{"compound": "Ba2In2Se5", "space_group": "Pbca", "measured": "volume = 30.57 Å³/atom (diffraction)", "method": "r2SCANh", "V/N [Å³/atom]": 31.5}
{"compound": "BIn2O12P3", "space_group": "P63/m", "method": "rVV10", "formation energy from the elements [eV/atom]": -2.17}
{"compound": "BiMg2VO6", "space_group": "Pnma", "method": "BLYP", "static εr": 12.5}
{"compound": "Cs2CdGe3Se8", "space_group": "P212121", "measured": "volume = 31.10 Å³/atom (293 K, diffraction)", "method": "DFT (r2SCAN)", "V/N [Å³/atom]": 33.1}
{"compound": "monoclinic As2Zn", "measured": "volume = 23.29 Å³/atom (diffraction)", "method": "SCAN", "V/N [Å³/atom]": 23.2}
{"compound": "chalcopyrite CuGaSe2", "measured": "bulk modulus = 71 GPa (chalcopyrite)", "method": "LAK", "compression modulus [GPa]": 64}
{"compound": "Nb5Ge3", "space_group": "I4/mcm", "method": "hybrid DFT (HSE06)", "formation energy from the elements [eV/atom]": -0.61}
{"compound": "cubic SnTe", "measured": "formation enthalpy = -61.2 kJ/mol (NaCl structure (B1), 298 K)", "method": "LAK", "formation energy from the elements [eV/atom]": -0.15}
{"compound": "MoO7SeZn2", "space_group": "P21", "measured": "volume = 13.87 Å³/atom (293 K, diffraction)", "method": "rev-vdW-DF2", "V/N [Å³/atom]": 14.1}
{"compound": "La3LuSe6", "space_group": "Pnnm", "method": "optB86b-vdW", "formation energy from the elements [eV/atom]": -2.04}
{"compound": "AgCd2GaS4", "space_group": "Pmn21", "measured": "volume = 23.30 Å³/atom (293 K, diffraction)", "method": "rVV10", "V/N [Å³/atom]": 24.2}
{"compound": "BaGa4Se7", "space_group": "Pc", "measured": "band gap = 2.64 eV", "method": "r2SCAN0", "calculated VBM–CBM gap [eV]": 3.57}